Simulation summary

| compound | space group | system | method | VBM depth below vacuum [eV] | expt. |
|---|---|---|---|---|---|
| SnMg2SiN4 | I-4, tetragonal | (100) slab, 9.5 Å thin film | GGA-PBE | 5.33 | - |
| wurtzite aluminum nitride | P63mc, hexagonal | (10-10) slab, 10.8 Å thin film | GGA-PBEsol | 5.72 | AlN (P63mc): ionisation energy 9.5 eV (air-exposed epitaxial film, unchanged after sputter and anneal, synchrotron ARUPS) |
| wurtzite zinc selenide | P63mc, hexagonal | (11-20) slab, 6.1 Å thin film | GGA-PBEsol | 6.07 | ZnSe (F-43m): ionisation energy 6.82 eV (vacuum-cleaved surface) |
| TiZnAs2S8 | C2, monoclinic | two-dimensional crystal, 1-layer | r²SCAN+D3(BJ) | 6.21 | - |
| orthorhombic magnesium silicon nitride | Pna21, orthorhombic | (100) slab, 13.2 Å thin film | HSE06@PBE | 5.73 | - |
| MgZn3S2Se2 | P3m1 | (11-20) surface, 7.8 Å film | HSE06@PBE | 6.66 | - |
| moganite (silica) | - | (001) slab, 3.4 Å thin film | r²SCAN | 8.77 | SiO2 (amorphous): ionisation energy 9.4 eV |
| InAlAsBi | R3m, rhombohedral | (11-20) slab, 6.7 Å thin film | r²SCAN | 4.86 | - |
| CdPbSSe | R3m | (11-20) surface, 8.1 Å film | GGA-PBE | 4.88 | - |
| 3R-tungsten disulfide | - | two-dimensional crystal, 1-layer | r²SCAN | 5.88 | WS2 (R3m): ionisation energy 5.74 eV (film, 1 layer) |
| layered perovskite TiLaLiO4 | - | (100) slab, 7.5 Å thin film | HSE06+D3(BJ)-ATM | 6.05 | - |
| lithium hexafluoroaurate (LiAuF6) | R-3, rhombohedral | (10-10) slab, 4.3 Å thin film | HSE06@PBE | 9.39 | - |